[PET-OMAD-S (machine-learned potential)] Nb2WAl (Fm-3m) (remark: doubtful: the cell is unstable against strain in DFT): bulk modulus B_0 = 176 GPa
[r2SCAN+rVV10] orthorhombic copper metasilicate (Pmma), uniaxial strain ∥ [010]: -3% (remark: not the ground state): calculated band-gap energy = 1.27 eV; vs experimental value: unstrained CuSiO3 (dehydrated dioptase, R-3): band gap = 3.52 eV (powder, 300 K, UV-VIS reflectance)
[PBEsol] tetragonal rubidium orthovanadate (I-42m): calculated E_g^dir = 3.421 eV
[LDA] monoclinic V2MoTe6 (C2/m): calculated band-gap energy = 0.00 eV
[HISS] tetragonal MnBeGeSiAs4 (I-4): calculated band-gap energy = 0.95 eV
[PBEsol] tetragonal MgNi2P2 (I4/mmm): mean atomic volume = 13.0 Å3/atom
[SOGGA11] tetragonal ordered Sr0.5Ca0.5O (I4_1/amd) (remark: without LO-TO splitting): highest optical phonon frequency at Γ = 335 cm^-1
[PBEsol] Li6AsP (P-6m2): lowest ω_opt(Γ) (< 0 if imaginary) = 107.8 cm^-1
[PBEsol] hexagonal Nb5In (P-62m): lowest ω_opt(Γ) (< 0 if imaginary) = -70.83 cm^-1
[OFR2] ZnY2O4 (Fd-3m): conduction-band effective mass = 0.34 m_0
[PBEsol] tetragonal GePtO4 (I4_1md): conduction-band effective mass = 0.44 m_0
[LDA] Ag2HgSnSe4 (I-42m): mean atomic volume = 26.6 Å3/atom; vs experimental value: Ag2HgSnSe4 (Pmn21): volume = 27.13 Å³/atom (diffraction)
[r2SCAN] tetragonal Ta2W5 (I4/mmm): density of electronic states g(E) within roughly 0.2 eV on either side of the Fermi level = 0.379 states/eV per atom
[PBEsol] orthorhombic ordered Cd0.4Zn0.6Se (Imm2): lowest ω_opt(Γ) (< 0 if imaginary) = 39.22 cm^-1, average κ_L at 300 K = 6.147 W m-1 K-1, isotopically pure lattice thermal conductivity κ_pure at 300 K, averaged over x, y and z = 6.260 W m-1 K-1
[HSE06] FeMg2 (Cmcm): calculated band-gap energy = 0.00 eV
[PBEsol] CdMg4Se4Te (Imm2): bulk modulus B_0 = 46 GPa
[r2SCAN] LiMgLaPd2 (I-4m2): mean atomic volume = 20.4 Å3/atom
[PBEsol] orthorhombic Nb2Ru3Al (Cmmm): density of electronic states g(E) within roughly 0.2 eV on either side of the Fermi level = 0.605 states/eV per atom, Hill shear modulus = 96.68 GPa, E_VRH = 256.7 GPa, polarization-averaged intraband plasma energy = 3.853 eV, direction-averaged ρλ = 13.98 10⁻¹⁶ Ω m², ν_H = 0.327
[MS-PBEl] tetragonal ordered GdAs0.2Sb0.8 (I4/mmm): magnetic moment per atom = 3.50 μ_B/atom
[r2SCAN+SOC] tetragonal BaNiPF (P4/nmm), under biaxial strain of -1.6% in the (001) plane: density of electronic states g(E) within roughly 0.2 eV on either side of the Fermi level = 0.389 states/eV per atom, ΔE vs. the undeformed cell = 3.071 meV/atom, avg. in-plane stress (+ = tension) = -1.809 GPa
[PBEsol+SOC] rhombohedral VCrO2 (R-3m), cell parameters taken from VMoO2: density of electronic states g(E) within roughly 0.2 eV on either side of the Fermi level = 0.711 states/eV per atom, largest local spin magnetic moment μ_spin = 2.615 μ_B, largest orbital moment magnitude on any atom = 0.018 μ_B
[HSE06] cubic HfAuCu4 (F-43m), at 8 GPa: density of electronic states g(E) within roughly 0.2 eV on either side of the Fermi level = 0.386 states/eV per atom
[PBEsol] MgHgSeTe (P3m1) (remark: without LO-TO splitting): highest optical phonon frequency at Γ = 279 cm^-1
[PBEsol] tetragonal Zr2AuCd (P4mm): Debye temperature derived from elastic moduli = 258.4 K